DFT results

AgAuS2 (C2/m, no. 12) | DFT (r2SCAN) | total magnetic moment per atom: 0.00 μB per atom
Cu2O, doped with 10^15.2 cm⁻³ Li, grown at 650 °C with anion share 1 | HSE06 defect energies in mass-action equilibrium (remark: an upper limit) | log10 of the compensating charge concentration in cm⁻³: 12
Zn2B3O6 (I-43m, no. 217), ion: Cu, by: interstitial, directions: 1 | LDA (on a learned potential's structures, which DFT didn't relax again where its forces were small, with any size correction from that potential's own relaxations) | Em(Cu_i): 2.16 eV
MgTeO4 (P2/c, no. 13), (0 1 0) surface plane | band alignment in G0W0 (on r²SCAN's bands) | G₀W₀ ionization energy (IE) of the lowest-energy facet: 9.09 eV | G0W0 electron affinity: 4.54 eV
cesium iodide (CsI) (Fm-3m, no. 225) | derived from our DFT code (HSE06), and from the study of self-trapping (r²SCAN+rVV10, with the carrier's self-interaction removed) | calculated energy gap minus the level depth of the self-trapped hole polaron: 2.74 eV
InGaTeO6 (P4_2nm, no. 102), (1 1 0) surface plane | r²SCAN+rVV10 | ionization potential (semilocal DFT): 8.15 eV | semilocal EA: 6.35 eV
Po2O3(SO4) (Pmn2_1, no. 31), bismuth dopant on a polonium site (Bi_Po) | the study of a defect (r²SCAN+rVV10, against HSE06's band edges, with one trapped carrier's self-interaction removed) | ΔEf of the defect at midgap under optimal growth conditions for its formation: 0.40 eV
TlAlF4 (C2/c) | r²SCAN+rVV10 | volume per atom: 13.3 Å³ per atom; vs lab value: TlAlF4 (P4/mmm): volume 14.23 Å³/atom (diffraction)
Mg3ZnGaTaO8 (R3m, no. 160) | DFT (r2SCAN) | volume per atom: 10.8 Å³ per atom
Si: the Si(001) surface with 1 B and 2 Ga added, structure cbd3f9 | Our DFT code (PBEsol) | total energy change from the initial state: -0.23 eV
Ca3CoScO6 (R-3c, no. 167) | r²SCAN+U | volume per atom: 11.5 Å³ per atom
GaAs:Be ([Be] = 10^19.65 cm⁻³, growth temperature 850 °C, anion share 0.5) | Our DFT code (r²SCAN) | log10 hole carrier concentration (cm-3): 19.65 | supersaturation (μ − μ_sat): -0.541 eV
heazlewoodite (nickel subsulfide), (21-31) surface plane, NSP calculation | DFT-PBE | surface energy per unit area: 0.83 J/m^2
Pt2CuGa (Fm-3m) | DFT-PBE | volume per atom: 14.4 Å³ per atom
NaYGa2Br6 (P2_1/c, no. 14) | DFT (r2SCAN) | volume per atom: 30.9 Å³ per atom
BaPbTe2 (R-3m, no. 166) | r²SCAN+rVV10 | volume per atom: 38.6 Å³ per atom
Cs5GdO4 (Pmmn, no. 59) | DFT (r2SCAN) (remark: the magnetic order is undecided) | maximum atomic magnetic moment μ_max: 6.81 Bohr magnetons | saturation magnetisation μ_0M_s: 0.28 T | energy of the lowest non-ferromagnetic order relative to the ferromagnetic state: 0.0 meV per magnetic atom
Sn2SiO4 (Ima2, no. 46) | r²SCAN+rVV10 | total magnetic moment per atom: 0.00 μB per atom
Ba3Mg6Bi5Sb (P31m, no. 157) | hybrid DFT (HSE06) | calculated band gap: 1.24 eV
Mn7SiO12 (I4_1/acd, no. 142) | r²SCAN+U | volume per atom: 10.5 Å³ per atom; vs lab value: volume 10.33 Å³/atom (diffraction)
Rh(111) surface | VASP (RPBE) | εd − EF: -1.76 eV | lowest swap energy with the first subsurface layer: 0.00 eV | η_ORR: 1.18 V | hydrogen evolution reaction (HER) overpotential: 0.17 V | dissolution potential (E_diss): 0.76 V
Na4GeO4 (P-1) | DFT (r2SCAN) | volume per atom: 13.4 Å³ per atom
CN|Si4|H at −0.48% strain with 25×10¹² holes per cm² | Our DFT code (LDA, charged gate) | band gap change due to the Stark effect: -15 meV | applied gate bias: -6.60 V | capacitive effective thickness: 1.71 nm
Heusler Rh2CuSn (Fm-3m), (331) surface | DFT-PBE | surface energy per unit area: 1.67 J/m^2